TiMg₂O₄ [Imma, no. 74] | HSE06 | volume 10.7 Å^3/atom
ScTlFr₂Cl₆ [P2₁/c, no. 14] | HSEsol | volume 33.2 Å^3/atom
NaRb₃O₂ [Ibam, no. 72] | PBE | volume 23.1 Å^3/atom
AuMg₂ [Pnma, no. 62] | PBE | volume 19.5 Å^3/atom; vs measured: volume 19.01 Å³/atom (diffraction)
V₃CAs [Pnma, no. 62] | r²SCAN | volume 12.0 Å^3/atom; vs measured: V3CAs (Cmcm): volume 12.21 Å³/atom (diffraction)
beta-V₂O₅P [I4₁/amd, no. 141] | PBE | volume 11.4 Å^3/atom
Li2Ti3Ag5 [P4/nmm] | r²SCAN | volume 17.2 Å^3/atom
Zn₂TeS [I4̄2d, no. 122] | HSEsol | volume 23.2 Å^3/atom
BeCr2O4 [Fd-3m] | PBE | volume 8.9 Å^3/atom
BeRu₃Ti₃Ge₂ [P6̄2m, no. 189] | r²SCAN | volume 13.7 Å^3/atom
LiNaSiF₆ [P312, no. 149] | HSE06 | volume 11.5 Å^3/atom
Mn5FeGa2 [P-4m2] | r²SCAN | volume 13.1 Å^3/atom
Fe₂NH₂F₅ [C2, no. 5] | r²SCAN+U | volume 10.6 Å^3/atom
rhombohedral NbNaO₃ [R3c, no. 161] | r²SCAN | volume 12.0 Å^3/atom; vs measured: volume 11.93 Å³/atom (84 K, diffraction)
PdCdO₃ [R3̄, no. 148] | r²SCAN | volume 12.2 Å^3/atom
ZrHfN₃ [C2/m, no. 12] | r²SCAN | volume 11.8 Å^3/atom